First-principles data

* SrTe2 (I4/mcm, #140): r²SCAN ρ 5.39 g/cm³, decomposition energy (negative if stable) 22 meV/atom, cohesive energy per atom 3.45 eV atom⁻¹
* elpasolite InLiK2F6, (110) surface plane: r²SCAN specific surface energy 0.44 J/m^2
* NbNaO2 (P63/mmc, #194): r2SCAN+rVV10 ρ 5.69 g/cm³, decomposition energy (negative if stable) -101 meV/atom, cohesive energy per atom 5.92 eV atom⁻¹
* SnLa2Se5 (Pbam, #55): r2SCAN+rVV10 net magnetic moment μ 0.00 μB per atom
* SnMg2F6 (P-31m, #162): r²SCAN net magnetic moment μ 0.00 μB per atom
* Ga2Co3Ge2 (Immm, #71), (114) surface plane: r²SCAN specific surface energy 1.23 J/m^2
* Mn5B6 (Cmmm, #65), u: 6.0, j: 0.42, double counting: fixed, bands: r2scan, kelvin: 600: r2SCAN+DMFT at 600 K with U = 6 eV, J = 0.42 eV and a fixed double counting magnetic-ion PDOS normalized to the total DOS at the poorer DMFT gap edge (0 when the gap is absent or determined by a wide band) 0.00 %
* Au2Rb6Se (R-3m, #166), (0001) surface plane: r2SCAN+rVV10 specific surface energy 0.06 J/m^2
* ZnNi2O4 (I41/a): r2SCAN+DMFT at 600 K, paramagnetic largest equal-time local moment ⟨m_z²⟩^(1/2) from dynamical mean-field theory (DMFT) 1.31 Bohr magnetons, largest long-time local moment (z component, paramagnetic DMFT) 0.96 Bohr magnetons
* SiI2Br (Pnma, #62), (021) surface plane: r2SCAN+rVV10 specific surface energy 0.12 J/m^2
* CrF5 (Pbcm, #57): r2SCAN+U+rVV10 ΔH_f -2.29 eV atom⁻¹ [observed: formation enthalpy = -1244 kJ/mol (give or take 0.021, at 298 K, from gas-phase and heterogeneous equilibria)]
* C15 YIr2 (Fd-3m): the RPA on formation and cohesion (on r2SCAN's orbitals) RPA atomization energy per atom 7.06 eV atom⁻¹, RPA formation energy -0.803 eV atom⁻¹ [observed: formation enthalpy = -178.2 kJ/mol, or -0.6156 eV/atom (powder, direct synthesis calorimetry at 1473 K)]
* rock-salt CaTe (Fm-3m): derived from diffusion Monte Carlo on cohesion (with LDA's fixed nodes) and from the RPA on formation and cohesion (on r2SCAN's orbitals) RPA underestimation of the cohesive energy 0.28 eV atom⁻¹
* stannite CuZn2GaSe4 (I-42m): r²SCAN ρ 5.41 g/cm³, decomposition energy (negative if stable) 4 meV/atom, cohesive energy per atom 3.18 eV atom⁻¹
* GaBiSe3 (P21/m, #11): r2SCAN+rVV10 ΔH_f -0.51 eV atom⁻¹
* BaSrCaMoO6 (F-43m), (111) surface: r²SCAN (remark: perhaps lowered by a distortion) specific surface energy 1.10 J/m^2
* CdAu2Li (I-4m2, #119): r²SCAN theoretical band gap 0.00 eV
* Zr3N (R-3c, #167): the RPA on the bulk modulus (on r2SCAN's orbitals) bulk modulus in the random-phase approximation 143 GPa
* ordered Ge0.125Si0.875 (P-43m, #215): HSE theoretical band gap 0.95 eV
* InScTe3 (P3m1, #156): HSE theoretical band gap 1.14 eV
* BiF3 (Pnma, #62): an optimally tuned hybrid with spin-orbit coupling theoretical band gap 6.37 eV
* Nb3PdS6 (P6322, #182): r²SCAN ρ 5.28 g/cm³, decomposition energy (negative if stable) 5 meV/atom, cohesive energy per atom 5.25 eV atom⁻¹, D(E_F) 0.71 per eV per atom
* FeHfGe (P-62m, #189): r²SCAN mean atomic volume 15.6 Å³/atom
* ZrS3 (P21/m, #11): r2SCAN+rVV10 ρ 3.72 g/cm³, decomposition energy (negative if stable) -93 meV/atom, cohesive energy per atom 5.22 eV atom⁻¹ [observed: density = 3.66 g/cm³ (monoclinic, 298 K)]
* YScSi2O7 (C2): r²SCAN bulk modulus 155 GPa
* ZnYAsO (P4/nmm, #129): AMSET (on r2SCAN's bands) electron mobility μ_n in the solar cell 35.9 cm²/(V s), hole mobility in the cell 39.9 cm²/(V s)
* CdSrK2Sb2 (Pmc21, #26): r²SCAN reaction energy for Sb(s) loss 1.35 eV per Sb atom
* Co4CeB4 (P42/nmc, #137): r²SCAN net magnetic moment μ 0.00 μB per atom
* La3Ca5Se8 (R-3m, #166): r²SCAN ΔH_f -2.25 eV atom⁻¹
* ordered In0.5Al0.5N (Pmc21, #26), (010) surface plane: r²SCAN ionisation energy 5.23 eV
* In3AlSb4 (P-43m): r2SCAN+rVV10 elastic shear modulus 24 GPa, E-modulus 63 GPa
* chalcopyrite SnMgP2, (110) surface plane: r²SCAN ionisation energy 5.67 eV